MACE-MPA-0 (machine-learned potential) run on rock-salt lanthanum phosphide, under uniaxial strain of +1.5% in the [001] direction finished: cell volume per atom = 28 A^3/atom [measured: unstrained LaP (Fm-3m): volume 27.34 Å³/atom (diffraction)]
DFT (PBE) run on AgInSn (R3m, No. 160) finished: cell volume per atom = 24 A^3/atom